Simulation summary

| Compound | Symmetry | Case | experimental value | Theory | Remark | Theoretical band gap E_g [eV] |
|---|---|---|---|---|---|---|
| Co5Cr | Cm | - | - | DFT (PBEsol) | doubtful | 0.0 |
| Al6Ga2Fe (10-10) surface | P-62m | 12.1 Å film | - | DFT-LDA | - | 0.0 |
| MnSnAgTe3 (010) surface | P2_1/m | 8.1 Å film | - | hybrid DFT (HSE06) | - | 0.0 |
| Cu2CoIrS4 | Pm | - | - | TASK | - | 0.9 |
| Rb3TeF | Pm-3m | - | - | B3PW91 | - | 3.3 |
| SrCaCr2O8 | I-4m2 | (100) surface, 7.4 Å film | - | hybrid DFT (HSE06) | - | 4.2 |
| SnCo | - | thin (10-10)-oriented layer, about 10 Å thick, with Pb for the outermost Sn | - | BEEF-vdW | - | 0.0 |
| WCr2 | - | (001) film, about 13 Å thick, with Mo for the outermost Cr | - | DFT (PBEsol) | - | 0.0 |
| Ag2CdSiS4 | I-42m | (100) surface, 8.3 Å film | bulk Ag2CdSiS4 (Pmn21): band gap = 2.56 eV (powder, diffuse reflectance) | hybrid DFT (HSE06) | - | 1.1 |
| Cu2MgBa (11-20) surface | R-3m | 9.0 Å film | - | DFT (PBEsol) | - | 0.0 |
| VNi | P4/mmm | (110) surface, 8.8 Å film | - | hybrid DFT (HSE06) | - | 0.0 |
| TlRb2Br3 (100) surface | Immm | 9.5 Å film | - | HSE12 | - | 4.7 |
| HfPtPb | - | (110) film, about 11 Å thick, with Si for the outermost Pb | - | SOGGA | - | 0.0 |
| LiRbO (110) surface | Pnma | 9.2 Å film | - | EV93 | - | 0.5 |
| AgCuIn2Bi2 | F222 | (110) surface, 9.7 Å film | - | DFT-LDA | - | 0.0 |
| FeMn3Ni4 | I4/mmm | - | - | r²SCAN+rVV10 | doubtful: it relaxed to a cell whose proportions differ from the given one's by over 8% | 0.0 |
| Ta6W | C2/m | - | - | DFT (r2SCAN) | - | 0.0 |
| Ga2In2ScN5 | Cm | - | - | MS1 | - | 1.3 |
| CaGa4 | I4/mmm | (100) surface, 8.6 Å film | - | hybrid DFT (HSE06) | - | 0.0 |
| AlPd4Sc5 | - | thin (101)-oriented layer, about 10 Å thick ({510} on the underlying cubic axes), with Ni for the outermost Pd | - | hybrid DFT (HSE06) | - | 0.0 |
| Sn6Te7S2 | P1 | - | - | rev-vdW-DF2 | - | 0.0 |
| CuTaGe (001) surface | Pnma | 7.4 Å film | - | hybrid DFT (HSE06) | - | 0.0 |
| GaSc3 | - | thin (10-10)-oriented layer, about 11 Å thick, with Fe for the outermost Sc | - | HSE12s | - | 0.0 |
| Hf3ZrCo2 | Pmc21 | (110) surface, 3.8 Å film | - | hybrid DFT (HSE06) | - | 0.0 |
| RuZr2Ge2 (100) surface | P4/mbm | 12.9 Å film | - | DFT (PBEsol) | - | 0.0 |
| CdBr2 | C2/m | - | CdBr2 (R-3m): optical gap = 4.96 eV (lowest exciton absorption band) | HSEsol | - | 3.9 |
| Pb3SSe2 (11-20) surface | P-3m1 | 8.5 Å film | - | DFT (r2SCAN) | - | 1.5 |
| Mg2SrAs2 (10-11) surface | P-3m1 | 10.1 Å film | - | HISS | - | 2.4 |
| Ir3Y (100) surface | C2/m | 12.9 Å film | bulk Ir3Y (R-3m): band gap = 0 eV (a metal, no gap) | optPBE-vdW | - | 0.0 |
| TiMgO3 (100) surface | P-1 | 10.0 Å film | bulk TiMgO3 (geikielite, R-3): band gap = 3.7 eV | DFT (r2SCAN) | - | 4.0 |
| Mg4La2PtCu | Amm2 | (010) surface, 6.5 Å film | - | hybrid DFT (HSE06) | - | 0.0 |
| Zr2RhAu6 | C2/m | (010) surface, 5.8 Å film | - | hybrid DFT (HSE06) | - | 0.0 |